Simulation summary

- barium aluminum oxide (BaAl₄O₇) (#15): WC theoretical max. energy gap near E_F 3.717 eV, theoretical HOMO-LUMO energy gap ΔE_HL 3.717 eV
- ordered Mg₀.₂₅Hg₀.₇₅Te (#31), neutral Te-on-Hg antisite defect (Te(Hg)) (site 2 of 2), 32 atoms per supercell: LAK theoretical max. energy gap near E_F 0.476 eV, theoretical HOMO-LUMO energy gap ΔE_HL 0.476 eV
- barium scandium oxide (BaSc₂O₄) (#63): ωB97X theoretical max. energy gap near E_F 9.311 eV, theoretical HOMO-LUMO energy gap ΔE_HL 9.311 eV
- potassium barium vanadium fluoride (KBaVF₆) (#156): mTASK theoretical max. energy gap near E_F 3.986 eV, theoretical HOMO-LUMO energy gap ΔE_HL 1.883 eV
- Tl2Cu2ZrS4 (C2/m): hybrid DFT (HSE06) theoretical max. energy gap near E_F 1.055 eV, theoretical HOMO-LUMO energy gap ΔE_HL 1.055 eV
- barium sulfide (BaS₂) (#15), Te dopant on a S site (Te(S)), 1 out of 16: HSE06@PBE theoretical max. energy gap near E_F 2.329 eV, theoretical HOMO-LUMO energy gap ΔE_HL 2.329 eV [experiment: BaS2 (C2/c): band gap 2.72 eV (nanostructure, diffuse reflectance)]
- ordered Mg₀.₅Cd₀.₅Te (#26): rev-vdW-DF2 theoretical max. energy gap near E_F 1.397 eV, theoretical HOMO-LUMO energy gap ΔE_HL 1.397 eV
- MgZn₂S₂Te (#44): r2SCAN+SOC theoretical max. energy gap near E_F 1.640 eV, theoretical HOMO-LUMO energy gap ΔE_HL 1.640 eV
- Mg2OS (Pmmn), P substituting for S, 1 in 8: DD-RSH-CAM theoretical max. energy gap near E_F 2.304 eV, theoretical HOMO-LUMO energy gap ΔE_HL 2.236 eV, total magnetic moment per cell 1 μ_B, maximum local spin moment 0.307 μ_B
- nickel oxide (NiO) (#166), Hf dopant on a Ni site (Hf(Ni)), 1 out of 14: hybrid DFT (HSE06) (remark: doubtful: the moment doesn't fit the electron count, so bands are partly filled on this k-mesh) theoretical max. energy gap near E_F 4.038 eV, theoretical HOMO-LUMO energy gap ΔE_HL 0.000 eV, total magnetic moment per cell 1.5 μ_B, maximum local spin moment 1.651 μ_B [experiment: undoped NiO (R-3m): band gap 3.5 eV (4 K, optical reflectivity)]
- RuAsP (#10): DFT (r2SCAN) theoretical max. energy gap near E_F 0.313 eV, theoretical HOMO-LUMO energy gap ΔE_HL 0.313 eV [experiment: RuAsP (phase not stated): optical gap 0.8 eV (298 K, approximate, sintered powder, diffuse reflectance)]
- Cd₂Hg₂Se₃Te (#160), S dopant on a Te site (S(Te)), 1 out of 4: hybrid DFT (HSE06) theoretical max. energy gap near E_F 0.313 eV, theoretical HOMO-LUMO energy gap ΔE_HL 0.313 eV
- BSF (#38), Br dopant on a S site (Br(S)), 1 out of 8: rVV10 (remark: doubtful: the moment doesn't fit the electron count, so bands are partly filled on this k-mesh) theoretical max. energy gap near E_F 2.237 eV, theoretical HOMO-LUMO energy gap ΔE_HL 0.000 eV
- LiMgCl₂Br (#11), neutral vacant Li site (Va(Li)), 30 atoms per supercell: hybrid DFT (HSE06) (remark: doubtful: the run may have ended in a false, metastable or unconverged electronic or spin state) theoretical max. energy gap near E_F 5.776 eV, theoretical HOMO-LUMO energy gap ΔE_HL 0.000 eV, maximum local spin moment 0.352 μ_B
- NaVO₂F₂ (#4), Li dopant on a Na site (Li(Na)), 1 out of 4: hybrid DFT (HSE06) theoretical max. energy gap near E_F 3.760 eV, theoretical HOMO-LUMO energy gap ΔE_HL 3.760 eV
- magnesium zinc sulfide (MgZn₂S₃) (#157), As dopant on a S site (As(S)) (next to 4 Zn), 1 out of 18: DSH (remark: doubtful: the k-mesh, or the interpolation on it, may be too coarse) theoretical max. energy gap near E_F 2.392 eV
- β-Al₂TiO₅ (#63), Zn dopant on an Al site (Zn(Al)), 1 out of 12: HISS theoretical max. energy gap near E_F 3.948 eV, theoretical HOMO-LUMO energy gap ΔE_HL 1.460 eV, total magnetic moment per cell 1 μ_B, maximum local spin moment 0.416 μ_B
- zeta-V₂O₅: hybrid DFT (HSE06) theoretical max. energy gap near E_F 2.849 eV, theoretical HOMO-LUMO energy gap ΔE_HL 2.849 eV [experiment: V2O5 (Pmmn): band gap 2.24 eV (single crystal)]
- orthorhombic CaGe₂O₅, Te dopant on a Ge site (Te(Ge)) (6-fold site), 1 out of 8: GW (G₀W₀@r2SCAN) theoretical max. energy gap near E_F 3.417 eV, theoretical HOMO-LUMO energy gap ΔE_HL 3.417 eV
- periclase (MgO), Pt dopant on a Mg site (Pt(Mg)), 1 out of 27: hybrid DFT (HSE06) theoretical max. energy gap near E_F 3.049 eV, theoretical HOMO-LUMO energy gap ΔE_HL 3.049 eV, total magnetic moment per cell 2 μ_B, maximum local spin moment 1.322 μ_B [experiment: undoped MgO (Fm-3m): band gap 7.8 eV]
- indium gallium aluminum phosphide (In₃Ga₂Al₃P₈) (#6): DD-r2SCANH theoretical max. energy gap near E_F 2.197 eV, theoretical HOMO-LUMO energy gap ΔE_HL 2.197 eV
- indium gallium nitride (In₂GaN₃) (#115), neutral vacant N site (Va(N)) (site 1 of 3), 48 atoms per supercell: DFT (LDA) theoretical max. energy gap near E_F 0.641 eV, theoretical HOMO-LUMO energy gap ΔE_HL 0.000 eV
- copper mercury oxide (Cu₂HgO₄) (#141), neutral H interstitial (Hᵢ), 28 atoms per supercell: hybrid DFT (HSE06) theoretical max. energy gap near E_F 1.859 eV, theoretical HOMO-LUMO energy gap ΔE_HL 0.000 eV
- potassium sodium aluminum phosphide (K₂NaAlP₂) (#72), Cs dopant on a K site (Cs(K)), 1 out of 8: hybrid DFT (HSE06) theoretical max. energy gap near E_F 2.270 eV, theoretical HOMO-LUMO energy gap ΔE_HL 2.270 eV